DFT results

DFT-LDA run on fct FePt finished: density of electronic states g(E) within roughly 0.2 eV on either side of the Fermi level = 0.702 states/eV per atom, average electron speed at the Fermi level = 4.720 10⁵ m/s, spin polarization P close to the Fermi level = -40.08 %, highest spin moment of any atom = 2.909 Bohr magnetons [measured: ordered moment = 2.8 μB (for Fe, by neutron diffraction, on a bulk sample)]
r2SCAN meta-GGA run on V3IrN (Pm-3m) finished: density of electronic states g(E) within roughly 0.2 eV on either side of the Fermi level = 0.754 states/eV per atom
SCAN+rVV10 run on Ba3Ag2Bi4 (C2/m) finished: density of electronic states g(E) within roughly 0.2 eV on either side of the Fermi level = 0.197 states/eV per atom
vdW-DF-cx run on Co3Ni (P63/mmc), at p = 8 GPa finished: density of electronic states g(E) within roughly 0.2 eV on either side of the Fermi level = 0.669 states/eV per atom, spin polarization P close to the Fermi level = -51.34 %, highest spin moment of any atom = 1.561 Bohr magnetons
DFT-LDA run on ZrNb3Fe (R3m) finished: density of electronic states g(E) within roughly 0.2 eV on either side of the Fermi level = 0.984 states/eV per atom
DFT (PBEsol) run on WAl3 (I4/mmm) finished: density of electronic states g(E) within roughly 0.2 eV on either side of the Fermi level = 0.705 states/eV per atom, average electron speed at the Fermi level = 3.669 10⁵ m/s
DFT-LDA run on AgInSn (C2/m), uniaxial [001] strain of +2% finished: density of electronic states g(E) within roughly 0.2 eV on either side of the Fermi level = 0.471 states/eV per atom
LAK run on AgCu (P4/mmm), uniaxial [100] strain of -1% finished: density of electronic states g(E) within roughly 0.2 eV on either side of the Fermi level = 0.269 states/eV per atom
r2SCAN meta-GGA run on BaZnBi2 (I4/mmm) finished: density of electronic states g(E) within roughly 0.2 eV on either side of the Fermi level = 0.132 states/eV per atom
r2SCAN meta-GGA run on HfFeAl5 (P4/mmm), ε_biax = -2.4% in the (110) plane (remark: doubtful: the average over energy may be far from the value at the Fermi level itself, and can even change the other way) finished: density of electronic states g(E) within roughly 0.2 eV on either side of the Fermi level = 0.352 states/eV per atom
r2SCAN meta-GGA run on NiHf (R-3m) finished: density of electronic states g(E) within roughly 0.2 eV on either side of the Fermi level = 0.616 states/eV per atom, average electron speed at the Fermi level = 4.936 10⁵ m/s, E − E(P31m) = 275.6 meV/atom
r2SCAN meta-GGA run on Y2InGa2Sb5 (I4mm) (remark: doubtful) finished: density of electronic states g(E) within roughly 0.2 eV on either side of the Fermi level = 0.409 states/eV per atom